Hg$_{3}$Te$_{2}$Br$_{2}$ (I2$_{1}$3, No. 199) by r2SCAN+rVV10 → volumetric mass density 7.70 g/cm3, formation energy with respect to competing phases -57 meV/atom, atomisation energy per atom 1.87 eV per atom [experimental value: density = 7.59 g/cm³ (cubic, calculated from X-ray cell)]
CaCuP (P63/mmc) by the RPA on formation and cohesion (on r2SCAN's orbitals) → ACFDT-RPA formation energy -0.94 eV per atom, RPA atomization energy per atom 3.65 eV per atom
B2 VMn by r2SCAN meta-GGA → incompressibility 91 GPa
(10$\bar{1}$1) Fe$_{3}$Co surface (P$\bar{6}$m2, No. 187) by r2SCAN meta-GGA → surface energy γ 2.1 J m⁻²
lizardite-1T (Mg$_{3}$Si$_{2}$O$_{5}$(OH)$_{4}$) by r2SCAN+rVV10 → mean atomic volume 10 Å3/atom [experimental value: volume = 9.95 Å³/atom (293 K, diffraction)]
LaRhTe (F$\bar{4}$3m, No. 216) by r2SCAN meta-GGA → maximum longitudinal piezoelectric stress coefficient 0.18 C/m2, maximum longitudinal piezoelectric strain coefficient 4.0 pC/N, g$_{33}$,max 19.5 mV m/N, highest piezoelectric charge constant in shear 6.9 pC/N, d$_{h}$ 0.0 pC/N, highest piezoelectric coupling k² for thickness-longitudinal vibration 0.1 %
LaIr2Ga3 (Cmcm) by r2SCAN meta-GGA → incompressibility 135 GPa
NaLi2AsO4 (Pmn21) by HSE06 hybrid DFT → calculated E$_{gap}$ 6.2 eV
iron(II) titanate (FeTiO$_{3}$) (P$\bar{1}$, No. 2), plane: (0 0 1), along: 1 1 0 by r2SCAN+U → theoretical shear strength 1.5 GPa, γ at τ$_{max}$ 3 %
Ca$_{10}$Si$_{3}$O$_{12}$(SO$_{4}$)$_{3}$F$_{2}$ (P$\bar{6}$, No. 174) by HSE06 hybrid DFT → calculated smallest direct band-gap energy E$_{g}$,dir 6.36 eV
(1 1 0) Zr$_{5}$Te$_{4}$ surface (I4/m, No. 87) by r2SCAN meta-GGA → work function Φ 3.6 eV
Ba$_{2}$MgTe$_{3}$ (Pnma, No. 62), compare: mixture by LDA against the same mixture relaxed again → ΔE$_{LDA}$ vs. competing-phase mixture -20 meV/atom
Sr$_{2}$Pb$_{3}$O$_{8}$ (C2/m, No. 12) by r2SCAN meta-GGA → volumetric mass density 7.20 g/cm3, formation energy with respect to competing phases -2 meV/atom, atomisation energy per atom 4.39 eV per atom
TiVN (Pmn21) by r2SCAN meta-GGA → V d-band centre (occupied states only) -2.11 eV
SbSiTe3 (R-3), (0001) surface by r2SCAN+rVV10 → E$_{vac}$ − E$_{VBM}$ 5.0 eV
Li2CaI4 (Cmmm) by HSE06 hybrid DFT → calculated E$_{gap}$ 4.8 eV